First-principles data

Compound, Space group, Case, Functional, Remark, Result, observed
CoCu3, Pmmm, -, PET-OMat-S (machine-learned potential), -, V/N 11.6 Å3/atom, -
orthorhombic PtPdGeSi, "Pmc2_1, no. 26", "(010) face, 6.2 Å film", PBE, -, E_surf 1.60 J/m^2, -
B2 RuAl, Pm-3m, "(110) surface, 8.4 Å film", LDA, -, density of states N(E) averaged over approximately E_F ± 0.2 eV 0.871 states/eV per atom, -
lautite (CuAsS), -, "neutral interstitial Ar atom (Ar_i), 24-atom cell", r²SCAN, -, greatest distance moved by any host atom 1.925 angstrom, -
fluorite-type PtAl2, "Fm-3m, no. 225", "(110) face, 10.4 Å film", optB86b-vdW, -, calculated VBM–CBM gap 0.00 eV, "bulk PtAl2 (Fm-3m): band gap = 0 eV (a metal, no gap)"
tetragonal La2O2Te, "I4/mmm, no. 139", "(101) face, 7.9 Å film", PBE, -, calculated VBM–CBM gap 1.62 eV, -
rhombohedral HfSiC2, "R3m, no. 160", "(11-20) face, 5.0 Å film", WC, doubtful: it includes the strain energy of another functional's geometry, E_surf 2.08 J/m^2, -
Al2In6Sb7As, Cm, -, PET-OMAD-S (machine-learned potential), -, "speed of sound (longitudinal, polycrystalline) 3.675 km s⁻¹; aggregate shear-wave velocity V_S 1.980 km s⁻¹; Debye temperature from elastic wave velocities 206.8 K", -
FeCo3B2, Fmm2, "(110) surface, 3.6 Å film", r²SCAN, -, vacuum work function 4.30 eV, -
cubic Sr4SiIBr3, "P-43m, no. 215", "neutral Br vacancy (VBr), 36-atom cell, from the pure elements", LDA, -, defect formation enthalpy ΔH_f 3.54 eV, -
tetragonal NiSb2O4, "P4_2/mbc, no. 135", "neutral Ni vacancy (VNi), 28-atom cell", PBEsol, not the ground state, net spin magnetisation per cell 4 μ_B; maximum site-projected spin moment 1.445 μ_B, -
orthorhombic ordered AgMg0.5Zn1.5, "Cmcm, no. 63", -, r²SCAN, -, density of states N(E) averaged over approximately E_F ± 0.4 eV 0.221 states/eV per atom; highest phonon frequency at q = 0 for the cell used in the calculation 370.5 cm-1, -
rhombohedral InGaAl2O6, "R3, no. 146", "Ga-site Zn (ZnGa), 1 in 4", PBEsol, doubtful, net spin magnetisation per cell 1 μ_B, -
monoclinic GeSi2O6, "C2, no. 5", -, PBEsol0, -, calculated largest gap near E_F 7.372 eV; calculated highest occupied to lowest unoccupied eigenvalue gap 7.372 eV, -
ZnO, F-43m, -, PBE, -, bulk modulus B 130 GPa, "ZnO (wurtzite, P63mc): bulk modulus = 143 GPa"
hcp Ag, -, "(0001) face, 14.4 Å film", r²SCAN, -, vacuum work function 4.38 eV, Ag (Fm-3m): work function = 4.64 eV
monoclinic LaYTa2O8, "P2, no. 3", "neutral interstitial Ta (Ta_i), 24-atom cell", revTPSS, -, calculated largest gap near E_F 2.403 eV; calculated highest occupied to lowest unoccupied eigenvalue gap 0.095 eV, -
Ir2Ni, -, "(0001) film, about 13 Å thick ({111} on the underlying cubic axes), with Pd for the outermost Ir", PBE, -, calculated VBM–CBM gap 0.00 eV, -
tetragonal SrHfO3, -, "(100) face, 11.6 Å film", PBEsol, -, EA 2.23 eV, -
AlB2, P6/mmm, "Fe substituting for Al, 1 in 8", SevenNet-0 (machine-learned potential), -, substitution energy -1.02 eV, -
Si7C, P-43m, "neutral Si vacancy (next to 1 C), 32-atom cell", r²SCAN, -, density of states N(E) averaged over approximately E_F ± 0.4 eV 0.182 states/eV per atom, -
monoclinic Al4P2AsSb, "Pm, no. 6", "P-site Si (SiP) (site 2 of 2), 25% Si", LDA, -, calculated largest gap near E_F 0.333 eV; calculated highest occupied to lowest unoccupied eigenvalue gap 0.000 eV, -
corundum V2O3, "R-3c, no. 167", "(0001) face, 4.7 Å film", LDA, -, net spin moment 0.68 μ_B/atom, -
cubic Pt, "Fm-3m, no. 225", "(001) face, 9.8 Å film", PBE, -, vacuum work function 5.48 eV, Pt (Fm-3m): work function = 5.65 eV (thermionic)
antifluorite Na2Se, -, "(110) face, 14.5 Å film", HSE06@PBE, -, E_vac − E_VBM 5.26 eV, -
orthorhombic SnGeSiC, "Pmn2_1, no. 31", -, r²SCAN, -, V/N 16.9 Å3/atom, -
hexagonal CsNiCl3, "P6_3/mmc, no. 194", "(11-20) face, 7.1 Å film", PBEsol, -, E_vac − E_VBM 5.32 eV, -
rhombohedral LaCe2Ir9, "R3m, no. 160", -, PET-OMat-S (machine-learned potential), -, "Hill-averaged shear modulus G_H 58.51 GPa; E_Hill 159.4 GPa; highest phonon frequency at q = 0 for the cell used in the calculation 223.7 cm-1; energy of mixing ΔE_mix (reference states: LaIr3 and CeIr3, both in space group R-3m) 7.948 meV/atom; Poisson's ratio from the Hill-averaged bulk and shear moduli 0.362; speed of sound (longitudinal, polycrystalline) 4.083 km s⁻¹", -
Sn3PtSe8, P2/m, "Sb substituting for Sn (site 3 of 3), 1 in 6", r2SCAN+rVV10, doubtful: it includes the strain energy of another functional's geometry, substitution energy 0.95 eV, -
rock-salt HfC, "Fm-3m, no. 225", "neutral interstitial Hf (Hf_i), 32-atom cell", PBE, -, density of states N(E) averaged over approximately E_F ± 0.4 eV 0.223 states/eV per atom, -
rhombohedral Mg8ZnCdO10, "R-3m, no. 166", -, PBEsol, -, hole eff. mass (directional harmonic avg.) 1.473 m_0, -
cubic K3AuO, "Pm-3m, no. 221", -, PBEsol, -, lattice parameter a 5.205 angstrom, a = 5.24 Å (X-ray diffraction)